{"compound": "rock-salt BaS", "space_group": "Fm-3m", "method": "r2SCAN0", "optical dielectric constant": 4.07, "measured": "electronic permittivity 4.5 (rock-salt)"}
{"compound": "tetragonal BaNd2ZnO5", "space_group": "I4/mcm, No. 140", "method": "PBEsol", "optical dielectric constant": 4.89}
{"compound": "rock-salt PbTe", "method": "revPBE+D3", "optical dielectric constant": 28.1, "measured": "electronic permittivity 32.6 (rock-salt)"}
{"compound": "orthorhombic LaGaO3", "space_group": "Pnma", "method": "B3LYP", "optical dielectric constant": 4.35}
{"compound": "ZrSiO4", "space_group": "I41/amd", "method": "PBE", "optical dielectric constant": 4.17, "measured": "electronic permittivity 3.84 (zircon, above 10^12 Hz)"}
{"compound": "delafossite CuAlO2", "space_group": "R-3m", "method": "r2SCAN", "optical dielectric constant": 5.25, "measured": "electronic permittivity 5.1 (single crystal, in the basal plane, fit to refractive-index dispersion from interference fringes)"}
{"compound": "orthorhombic CsPbBr3", "method": "revPBE", "optical dielectric constant": 4.00}
{"compound": "zincochromite (ZnCr2O4)", "method": "HSE06+D3", "optical dielectric constant": 4.36}
{"compound": "AlSb", "system": "based on the r²SCAN-rVV10 crystal structure", "method": "r2SCAN", "optical dielectric constant": 10.2, "measured": "electronic permittivity 10.2 (cubic)"}
{"compound": "wurtzite CdSe", "system": "based on the r²SCAN-rVV10 crystal structure", "method": "HSE06", "remark": "on the structure from r²SCAN+rVV10", "optical dielectric constant": 5.96, "measured": "electronic permittivity 5.98 (wurtzite, directional average)"}
{"compound": "cubic Mg2Si", "space_group": "Fm-3m, No. 225", "system": "using r2SCAN+D4 cell and atomic positions", "method": "r2SCAN", "optical dielectric constant": 12.7, "measured": "electronic permittivity 13.3 (300 K, quoted from Madelung's handbook)"}
{"compound": "orthorhombic Li2GeO3", "space_group": "Cmc21, No. 36", "method": "B3LYP", "optical dielectric constant": 2.76}
{"compound": "tetragonal PbO", "space_group": "P4/nmm, No. 129", "method": "r2SCAN0", "optical dielectric constant": 4.89}
{"compound": "α-CuN3", "method": "PBE0", "optical dielectric constant": 3.08}
{"compound": "inverse spinel CuFe2O4", "space_group": "Imma, No. 74", "method": "HSEsol", "optical dielectric constant": 5.60}
{"compound": "Dy3Ga5O12 garnet", "method": "HSEsol", "optical dielectric constant": 3.70}